Simulation summary

When the point defect Fe_Cu in Cu (1/27 substitution) is calculated with PBEsol, the lattice constant a is 3.555 Å, the mean distance from the doped site to its 12 nearest neighbours is 2.500 Å and the change in volume per atom is -0.274 %.
When the point defect Al_Ge (next to 4 Ge) in Ge2Si [Imma] (1/20 substitution) is calculated with PBEsol, the lattice constant a is 3.963 Å, the lattice constant b is 3.972 Å, the lattice constant c is 16.76 Å, the mean distance from the doped site to its 4 nearest neighbours is 2.452 Å and the change in volume per atom is 0.305 %.
We ran PBEsol on AuSn2 [Fm-3m] and found that its lattice constant a is 6.677 Å.
We ran r²SCAN on a free-standing 2D crystal of Ge2Sb2Se5 and found that its lattice constant a is 4.009 Å and its height between the outermost atoms is 13.35 Å.
When Te substituting for Se in ThOSe [P4/nmm] (1 in 8) is calculated with r²SCAN, the lattice constant a is 4.049 Å, the lattice constant c is 7.177 Å, the mean distance from the doped site to its 13 nearest neighbours is 3.333 Å and the change in volume per atom is 2.030 %.
We ran r²SCAN on S substituting for F in Ta2F [Fmmm] (1 in 12) and found that its lattice constant a is 3.373 Å, its lattice constant b is 4.349 Å, its lattice constant c is 13.21 Å, its mean distance from the doped site to its 2 nearest neighbours is 2.282 Å and its change in volume per atom is 1.172 %.
We ran r²SCAN on Pb3S2Se [P-1] and found that its lattice constant a is 4.277 Å, its lattice constant b is 8.551 Å and its lattice constant c is 9.548 Å.
We ran PBE on the point defect Fe_Ni in NiCo2SiGe [P-6m2] (at a (0001) biaxial strain of +1.5% (ordered structure's axes), site fraction 1/6) and found that its lattice constant a is 3.846 Å, its lattice constant c is 4.901 Å, its mean distance from the doped site to its 11 nearest neighbours is 2.446 Å and its change in volume per atom is -0.755 %.
We ran r²SCAN on GaAl4AsSb4 [P1] and found that its lattice constant a is 4.292 Å, its lattice constant b is 6.066 Å and its lattice constant c is 11.36 Å.
We ran PBEsol on the point defect In_Sn (next to 3 Ge and 1 Sn) in Sn4SiGe3 [P3m1] ((0001) biaxial strain ε∥ = +3% (ordered-cell indexing), 6.25% In) and found that its lattice constant a is 4.414 Å, its lattice constant c is 13.99 Å, its mean distance from the doped site to its 4 nearest neighbours is 2.684 Å and its change in volume per atom is 0.324 %.
We ran r²SCAN on the point defect Bi_S (site 2 of 2) in Zn3SSeTe [P3m1] (1/6 substitution) and found that its lattice constant a is 4.099 Å, its lattice constant c is 19.91 Å, its mean distance from the doped site to its 4 nearest neighbours is 2.685 Å and its change in volume per atom is 2.626 %.
When Hg4Zn2Se3Te3 [Pm] is calculated with PBEsol, the lattice constant a is 7.550 Å, the lattice constant b is 4.357 Å, the lattice constant c is 10.72 Å, the density is 7.313 g/cm³, the mean distance to the nearest neighbour is 2.605 Å and the β of the conventional cell is 90.35 °.
We ran PBE+D3(BJ) on the point defect Sb_S in HfSTe [P-6m2] (1/8 substitution) and found that its lattice constant a is 3.707 Å, its lattice constant c is 12.73 Å, its mean distance from the doped site to its 3 nearest neighbours is 2.854 Å and its change in volume per atom is 3.176 %.
We ran LDA on ZrPtSi2 [Pmma] and found that its lattice constant a is 7.335 Å, its lattice constant b is 3.637 Å and its lattice constant c is 4.763 Å.
When NbAsP [C2/m] is calculated with PBE, the lattice constant a is 9.127 Å, the lattice constant b is 3.336 Å, the lattice constant c is 7.749 Å, the density is 6.356 g/cm³, the mean distance to the nearest neighbour is 2.565 Å and the β of the conventional cell is 118.3 °.
When Pb substituting for In in Sc3In2N5 [C2/m] (1 in 6) is calculated with PBEsol, the lattice constant a is 10.67 Å, the lattice constant b is 3.227 Å, the lattice constant c is 7.897 Å, the mean distance from the doped site to its 6 nearest neighbours is 2.386 Å and the change in volume per atom is 1.776 %.
When the point defect Ta_W in WNb2 [P-3m1] (+1% biaxial strain in the (0001) plane (cubic {111}), 1 in 9 substituted) is calculated with PBE, the lattice constant a is 4.647 Å, the lattice constant c is 2.794 Å, the mean distance from the doped site to its 8 nearest neighbours is 2.859 Å and the change in volume per atom is 0.370 %.
When the point defect S_Te in rocksalt CaTe (1/16 substitution) is calculated with PBE, the lattice constant a is 6.355 Å, the mean distance from the doped site to its 6 nearest neighbours is 3.018 Å and the change in volume per atom is -1.803 %.
When BiSb3Se2Te4 [Cm] is calculated with PBE+D3(BJ), the lattice constant a is 7.305 Å, the lattice constant b is 4.218 Å and the lattice constant c is 19.70 Å.
We ran PBE on the point defect Al_Ga in ScGaN2 [R-3m] (1/7 substitution) and found that its lattice constant a is 3.130 Å, its lattice constant c is 14.93 Å, its mean distance from the doped site to its 6 nearest neighbours is 2.121 Å and its change in volume per atom is -0.866 %.
When a (111) film of CeSn3 (about 8 Å thick) is calculated with PBE, the lattice constant a is 6.674 Å, the mean distance to the nearest neighbour is 3.277 Å and the height between the outermost atoms is 5.618 Å.
We ran PBE on Al substituting for Zn in CuZnO2 [P-4m2] (1 in 8) and found that its lattice constant a is 3.188 Å, its lattice constant c is 4.706 Å, its mean distance from the doped site to its 4 nearest neighbours is 1.795 Å and its change in volume per atom is -0.687 %.
When the point defect Si_Ga in GaAl3As4 [P1] (1/4 substitution) is calculated with PBEsol, the lattice constant a is 4.005 Å, the lattice constant b is 6.935 Å, the lattice constant c is 6.954 Å, the mean distance from the doped site to its 4 nearest neighbours is 2.401 Å and the change in volume per atom is -0.541 %.
When Bi2O2Se [I4/mmm] is calculated with PBE, the lattice constant a is 3.927 Å and the lattice constant c is 12.40 Å. When it is measured, a = 3.88, c = 12.16 Å (tetragonal layered).